Computed values

When orthorhombic Pb2ZrCaSi2 (#44) is calculated with PET-OMat-S (machine-learned potential), the volume is 25.7 Å³ per atom.
In experiments on unstrained NiSi2 (Fm-3m), the volume is 13.17 Å³/atom (diffraction). When fluorite-type NiSi2 (ε_[110] = -0.75%, uniaxial) is calculated with PBEsol, the volume is 13.1 Å³ per atom.
We ran PBEsol on trigonal ordered Sn0.25Ge0.75 (#156) and found that its volume is 25.7 Å³ per atom.
We ran TPSS on orthorhombic ordered Ge0.5Si0.5O2 (#65) and found that its volume is 8.8 Å³ per atom.
When TiTa5Ru6 (P2/m) (at 6 GPa) is calculated with PBEsol, the volume is 15.0 Å³ per atom.
We ran PBE+U on trigonal GaScCu2O4 (#164) and found that its volume is 12.3 Å³ per atom.
We ran PBE on GeSi2O6 (C2) (+0.5% biaxial strain in the (010) plane) and found that its volume is 13.8 Å³ per atom.
We ran PBEsol on tetragonal CrW3O12 (#123) and found that its volume is 13.3 Å³ per atom.
We ran PBE on trigonal PtNi (#156) (+0.8% (11-20) biaxial strain) and found that its volume is 13.7 Å³ per atom.
We ran PBEsol on tetragonal VZrN2 (#123) and found that its volume is 10.4 Å³ per atom.
We ran PBEsol on tetragonal Hf2AlNaO6 (#123) and found that its volume is 12.9 Å³ per atom.
We ran PBEsol on Sn4S5Se3 (Cm) (-2.4% biaxial strain in the (001) plane) and found that its volume is 23.4 Å³ per atom.
In the lab, CdO (Fm-3m) shows a volume of 12.94 Å³/atom (diffraction). When tetragonal CdO (#129) is calculated with rVV10 (remark: doubtful), the volume is 14.7 Å³ per atom.
When monoclinic Ni3PdGe4 (#6) (ε_[100] = -1%, uniaxial) is calculated with PBEsol, the volume is 13.8 Å³ per atom.
When trigonal In6P2As3Sb (#156) is calculated with PBEsol, the volume is 22.7 Å³ per atom.
As measured, unstrained MgH2 (P42/mnm) has a volume of 10.27 Å³/atom (diffraction). We ran SevenNet-l3i5 (machine-learned potential) on gamma-MgH2 (-2% (001) biaxial strain) and found that its volume is 9.7 Å³ per atom.
When trigonal Al3Cu4Ag3 (#156) (+4.5% (0001) biaxial strain) is calculated with EAM (force field), the volume is 15.7 Å³ per atom.
We ran PET-MAD-S 1.6 (machine-learned potential) on tetragonal Ta5Ge3 (#140) (+2.4% (001) biaxial strain) and found that its volume is 17.0 Å³ per atom.
When tetragonal SnHgSeTe (#123) is calculated with LDA, the volume is 26.2 Å³ per atom.
When Ca2SnZrO6 (Fm-3m) (at 15 GPa) is calculated with rigid-ion Morse (force field), the volume is 12.5 Å³ per atom.
Experimentally, Ru (P63/mmc) has a volume of 13.57 Å³/atom (diffraction). When fcc Ru is calculated with PW91, the volume is 13.8 Å³ per atom.
When orthorhombic Nb2Si2CGe3 (#38) is calculated with PBEsol, the volume is 18.4 Å³ per atom.
When orthorhombic BaSr3HF7 (#38) is calculated with PBEsol, the volume is 16.8 Å³ per atom.
We ran PBE+D3(BJ) on Hg6PBi (P-6m2) and found that its volume is 23.9 Å³ per atom.